rock-salt lead telluride
functional: HSEsol
calculated smallest valence-to-conduction band gap at the same k-point: 1.154 eV
measured: smallest direct gap = 0.32 eV (rocksalt, 300 K)

RuFe2Pt (P4/mmm)
functional: SevenNet-0 (machine-learned potential)
remark: not the ground state
C11: 282.6 GPa
C12: 310.3 GPa
C13: 239.6 GPa
C33: 311.2 GPa
C44: 44.74 GPa

ScTaP2 (P63/mmc)
functional: PET-MAD-S 1.6 (machine-learned potential)
remark: without LO-TO splitting
highest phonon wavenumber at q = 0 (without LO–TO splitting): 377 1/cm

Li4BN2Cl (P4/mmm)
functional: DFT (PBEsol)
remark: without LO-TO splitting
highest phonon wavenumber at q = 0 (without LO–TO splitting): 1661 1/cm

rhombohedral bismuth selenide
functional: PBE+D3(BJ)
volume: 28.2 Å³/atom
measured: volume = 28.38 Å³/atom (diffraction)

potassium hexabromoselenate (Fm-3m)
functional: GLLB-SC
CBM effective mass: 0.40 m_e

Ge2SbAuTe5 (P3m1), -2% (0001) biaxial strain
functional: DFT (PBE)
cell length a: 4.166 Å
lattice constant c: 16.59 Å
crystal density: 7.339 g/cm³
average nearest-neighbour interatomic distance: 2.933 Å
minimum distance from Au to its nearest neighbors: 2.800 Å
longest Au bond length in the first coordination shell: 2.958 Å

ReAg2Cl6 (R-3)
functional: rVV10
remark: not the ground state
volume: 23.3 Å³/atom
measured: volume = 23.19 Å³/atom (293 K, diffraction)